DFT (PBEsol) run on YGa3 (R-3m), (10-11) surface, 10.4 Å film finished: density of states N(E) averaged over approximately EF ± 0.2 eV = 0.415 states/eV per atom
MACE-MPA-0 (machine-learned potential) run on BaYb2NiO5 (Immm) finished: volume per atom = 13.2 Å³/atom; vs experiment: volume 13.11 Å³/atom (diffraction)
BEEF-vdW run on Ti2Ag (No. 139), Al atom occupying a Ti lattice site, substitution level 1/18 finished: density of states N(E) averaged over approximately EF ± 0.4 eV = 0.791 states/eV per atom
DFT (r2SCAN) run on BaRh2B2 (No. 139), neutral Rh-site vacancy, calculated in a cell of 25 atoms finished: average displacement of first-nearest-neighbor atoms away from the defect site = -0.152 angstrom, maximum host-atom displacement = 0.244 angstrom
DFT (PBEsol) run on PbSnO3 (lead metastannate) (No. 99) (remark: doubtful) finished: average ε∞ = 5.923, zero-frequency electronic refractive index (directional average) = 2.434
HISS+SOC run on LiLuF4 (I41/a), (001) surface, 10.5 Å film finished: calculated min. direct gap = 9.908 eV; vs experiment: bulk LiLuF4 (scheelite, I41/a): band gap 10.4 eV (single crystal)
HISS run on Ti3Se4 (No. 176) (remark: doubtful: the average over energy may be far from the value at the Fermi level itself, and can even change the other way) finished: density of states N(E) averaged over approximately EF ± 0.4 eV = 0.325 states/eV per atom
HISS run on ordered In0.4Ga0.6As0.4Sb0.6 (No. 44), (1 0 0) slab, 8.6-Å-thick slab finished: calculated min. direct gap = 1.183 eV
AM05 run on Ni2AuSn4 (No. 166), Zn atom occupying a Ni lattice site, substitution level 1/8 (remark: doubtful: it includes the strain energy of another functional's geometry) finished: energy of substitution = 1.02 eV
hybrid DFT (HSE06) run on NbAu2 (No. 191), Ti atom occupying an Au lattice site, substitution level 1/18 (remark: doubtful) finished: energy of substitution = 0.53 eV
DFT-LDA run on MoSeTe (No. 186), sheet, thickness 1 layer (remark: doubtful) finished: E_vac − E_CBM = 3.75 eV
AM05 run on SrCuP (No. 187), neutral P-site vacancy, calculated in a cell of 24 atoms finished: density of states N(E) averaged over approximately EF ± 0.4 eV = 0.343 states/eV per atom